Calculated properties

crystal & space group & case & theory & remark & result & experiment \\
\hline
ordered Al$_{0.5}$In$_{0.5}$Co$_{3}$N & P4/mmm & - & PET-OMat-S (machine-learned potential) & - & elastic stiffness coefficient c$_{44}$ 72.14 GPa & - \\
CuBiO$_{3}$ & R$\bar{3}$c & - & r2SCAN & doubtful & N(E) within ~0.2 eV of E$_{F}$ 0.367 states/eV per atom & - \\
6H-SiC & P6$_{3}$mc & - & GLLB-SC & - & computed electronic band gap 3.37 eV & band gap = 3.0 eV (6H, UV-Vis-NIR transmission) \\
cubic NbC & - & - & PBEsol & - & N(E) within ~0.2 eV of E$_{F}$ 0.361 states/eV per atom; mean Fermi velocity ⟨v$_{F}$⟩ 8.181 10⁵ m/s & - \\
In2Ga2Se3Te & P3m1 & - & r2SCAN+rVV10 & doubtful: it includes the strain energy of another functional's geometry & E$_{form}$ -0.55 eV atom⁻¹ & - \\
AgCu4NiSn2 & Amm2 & +1% biaxial strain in the (100) plane & PBE & - & N(E) within ~0.2 eV of E$_{F}$ 0.390 states/eV per atom & - \\
RuPdNi$_{2}$Si$_{4}$ & Pm & uniaxially strained by +1.5% along [010] & PBEsol & - & longest Ni bond length in the first coordination shell 2.449 Å; avg. transverse strain ε$_{T}$ -0.495 % & - \\
In4Cl3Br & P4/mmm & - & HSEsol & - & computed smallest valence-to-conduction band gap at the same k-point 1.321 eV & - \\
Ba$_{2}$PbSnO$_{6}$ & P4/mmm & - & PBE & doubtful & N(E) within ~0.2 eV of E$_{F}$ 0.046 states/eV per atom & - \\
Ti$_{2}$PbC MAX phase & - & +1.5% (0001) biaxial strain & PBEsol & - & lattice parameter along the a axis 3.234 Å; c 13.72 Å; ρ$_{calc}$ 8.421 g cm⁻³; average distance from each atom to its closest neighbor 2.365 Å; minimum first-shell coordination distance d$_{min}$ of Pb 3.013 Å; longest Pb bond length in the first coordination shell 3.234 Å & unstrained Ti2PbC (P63/mmc): a = 3.201, c = 13.78 Å (powder), density = 8.55 g/cm³ (theoretical density from lattice parameters) \\
ordered Cd$_{0.2}$Zn$_{0.8}$S$_{0.2}$Se$_{0.8}$ & Imm2 & - & mBJ & - & electron band mass 0.20 m_0 & - \\
Sr$_{2}$ScVO$_{5}$ & Ima2 & - & PBE+U & - & E$_{form}$ -3.20 eV atom⁻¹ & - \\